Formula, Symmetry, Case, Method, Computed smallest direct gap [eV], lab value
Y2ScInN4, No. 12, ε_biax = +1% in the (100) plane, DFT-LDA, 1.396, -
gamma-LiBO2, -, -1.5% uniaxial strain parallel to [001], GW (G0W0@PBE), 10.02, unstrained LiBO2 (P21/c): optical gap = 7.56 eV (vacuum-UV transmission cutoff)